We ran rev-vdW-DF2 on trigonal RbLiTeCl₆ [#149] (remark: doubtful: it includes the strain energy of another functional's geometry) and found that its formation enthalpy is -1.3 eV atom⁻¹.
We ran HISS on trigonal HfSn₂PtS₈ [#156] and found that its calculated width of the largest electronic gap close to E_F is 1.905 eV and its calculated HOMO-LUMO energy gap ΔE_HL is 1.905 eV.
When Bi substituting for Re (next to 4 S and 2 Se) in MoReS3Se [Pmm2] (1 in 4) is calculated with r2SCAN+D3(BJ), the density of states N(E) averaged over approximately E_F ± 0.4 eV is 0.361 states/eV per atom.
We ran r2SCAN+rVV10 on a Sn-for-Bi substitution in rhombohedral BiInMn₂O₆ [#146] (1-in-4 replacement) and found that its energy of substitution is -0.6 eV.
We ran HSE12s on 3R β-CuCNS [#160] and found that its calculated width of the largest electronic gap close to E_F is 3.585 eV and its calculated HOMO-LUMO energy gap ΔE_HL is 3.585 eV. When it is measured, the band gap is 3.6 eV (beta, hexagonal (rhombohedral), powder, UV-visible absorption).
We ran MS2 on cubic Nb₆BiSb [#200] (remark: doubtful: it includes the strain energy of another functional's geometry) and found that its enthalpy of mixing ΔH_mix from the Pm3̄n end members Nb₃Bi and Nb₃Sb is 3.218 meV atom⁻¹.
We ran HSE06 on the cubic Ti₃Ga(1 1 1) surface [#221] (13.7 Å thick film) (remark: doubtful: it includes the strain energy of another functional's geometry) and found that its E_surf is 2.1 J/m^2.
When As substituting for O in RbLiO [Pnma] (1 in 8) is calculated with HSE06, the ⟨d_NN⟩ (dopant site, 3-fold coordination) is 2.653 Å and the per-atom volume change ΔV/V_0 is 14.68 %.
We ran r²SCAN on the (100) surface of Zn2SiO4 [I-42m] (11.8 Å film) and found that its E_surf is 1.0 J/m^2.
When Cr substituting for Mg in AlB2-type MgB2 [P6/mmm] (1 in 8) is calculated with AM05, the density of states N(E) averaged over approximately E_F ± 0.4 eV is 0.249 states/eV per atom, the DOS spin polarization near E_F is -0.34 %, the total spin magnetic moment of the cell is 2.464 Bohr magnetons and the maximum local spin moment is 2.133 Bohr magnetons.
When rhombohedral Ta₅Ni₈ [#166] is calculated with GGA-PBEsol, the formation enthalpy is -0.3 eV atom⁻¹.
When a neutral H vacancy (1-fold site) in BaMg2FeH8 [P-3m1] (36-atom cell) is calculated with GGA-PBEsol, the total spin magnetic moment of the cell is 1 Bohr magnetons and the maximum local spin moment is 0.369 Bohr magnetons.